Computed values

Cr4CuGeS8 in F-43m was studied in DFT-r2SCAN, where its volume per atom equals 17.8 Å³/atom.
Ba2CuHgO4 in P4/mmm was studied in DFT-r2SCAN, where its volume per atom equals 18.2 Å³/atom.
Sn2Zn2As3N in C2 was studied in DFT-r2SCAN, where its volume per atom equals 21.7 Å³/atom.
Within r2SCAN+rVV10, CdEu2As2 in Cmc21 is found to have a volume per atom of 26.6 Å³/atom. Measurements on it find a volume of 28.06 Å³/atom (150 K, diffraction).
NbBa2F8 in Cm was studied in DFT-r2SCAN, where its volume per atom equals 15.4 Å³/atom.
BaDy2O4 in Pnma was studied in DFT-r2SCAN, where its volume per atom equals 15.5 Å³/atom.
Within DFT-r2SCAN, TiCrAgS4 in I212121 is found to have a volume per atom of 19.2 Å³/atom.
Within DFT-r2SCAN, Cr23C6 in Fm-3m is found to have a volume per atom of 10.6 Å³/atom. Experiment gives it a volume of 10.41 Å³/atom (diffraction).
Within DFT-r2SCAN, KCa4(BO3)3 in Ama2 is found to have a volume per atom of 11.7 Å³/atom. Experiment gives it a volume of 11.74 Å³/atom (295 K, diffraction).
SnHgAg2S4 in Pmn21 was studied in r2SCAN+rVV10, where its volume per atom equals 24.3 Å³/atom.
Within DFT-r2SCAN, BiLa3O6 in R-3 is found to have a volume per atom of 18.1 Å³/atom.
MgAg6F8 in R-3 was studied in DFT-r2SCAN, where its volume per atom equals 13.5 Å³/atom.
Fe4MnZnO8 in F-43m was studied in r2SCAN+U, where its volume per atom equals 10.9 Å³/atom.
Within DFT-r2SCAN, Nb2ScO6 in P21/c is found to have a volume per atom of 11.9 Å³/atom.
Within r2SCAN+rVV10, MnMgSe2 in P-4m2 is found to have a volume per atom of 25.3 Å³/atom.
V2FeAg3O8 in C2/c was studied in r2SCAN+U, where its volume per atom equals 12.8 Å³/atom. In experiments on it, the volume is 12.84 Å³/atom (293 K, diffraction).
Within DFT-r2SCAN, CaGe4O9 in C2 is found to have a volume per atom of 12.1 Å³/atom.
NiC6N2H4Br2 in Pmc21 was studied in r2SCAN+rVV10, where its volume per atom equals 13.9 Å³/atom. When it is measured, the volume is 14.22 Å³/atom (298 K, diffraction).
Ga4CdSb4Se in R3m was studied in r2SCAN+rVV10, where its volume per atom equals 28.4 Å³/atom.
VN in I41md was studied in DFT-r2SCAN, where its volume per atom equals 8.5 Å³/atom. In experiments on VN (Fm-3m), the volume is 8.77 Å³/atom (diffraction).
LiOsF6 in R-3 was studied in DFT-r2SCAN, where its volume per atom equals 12.5 Å³/atom.
Within r2SCAN+rVV10, BiSeBr in Pnma is found to have a volume per atom of 29.8 Å³/atom.
RhHoSr3O6 in R-3c was studied in DFT-r2SCAN, where its volume per atom equals 14.1 Å³/atom.
(H3O)Cl·2H2O in Cc was studied in r2SCAN+rVV10, where its volume per atom equals 9.2 Å³/atom.